| Compound | Space group | System | Method | Volume [Å3/atom] | experimental value |
|---|---|---|---|---|---|
| cubic BaTiO3 | Pm-3m | +1.5% uniaxial strain along [001] | DFT-PBEsol | 12.7 | unstrained BaTiO3 (Pm-3m): volume = 12.87 Å³/atom (diffraction) |
| BaCa2P2 (barium calcium phosphide) | Cmc21 | - | DFT-PBE | 29.5 | - |
| Ag | Im-3m | - | vdW-DF-cx | 17.1 | Ag (Fm-3m): volume = 17.05 Å³/atom (293 K, diffraction) |
| K2TaVO6 (potassium tantalum vanadium oxide) | P4/mmm | pressure: 10 GPa | SevenNet-0 (machine-learned potential) | 11.8 | - |
| InSbO2S2 | Cmmm | - | DFT-PBE | 18.1 | - |
| Fe3Co2Ni | P4/mmm | +1.5% biaxial strain in the (001) plane | DFT-PBE | 11.6 | - |
| rock-salt europium monosulfide | - | uniaxial strain ε = -1.6% along [111] | DFT-PBE | 24.7 | unstrained EuS (Fm-3m): volume = 26.58 Å³/atom (diffraction) |
| Y3AlN4 (yttrium aluminum nitride) | R-3m | - | DFT-PBE | 13.2 | - |
| GaBP2 | P-4m2 | pressure: 10 GPa | SCAN | 14.4 | - |
| CdZn4Te5 (cadmium zinc telluride) | I-4m2 | - | Stillinger-Weber (force field) | 29.4 | - |
| cubic BaZrO3 | Pm-3m | at 8 GPa, started as Amm2 | PET-OMat-S (machine-learned potential) | 14.5 | BaZrO3 (Pm-3m) at ambient pressure: volume = 14.73 Å³/atom (diffraction) |
| AlIn4P3Sb2 | Cm | - | PET-OMat-S+D3(BJ) (machine-learned potential) | 27.6 | - |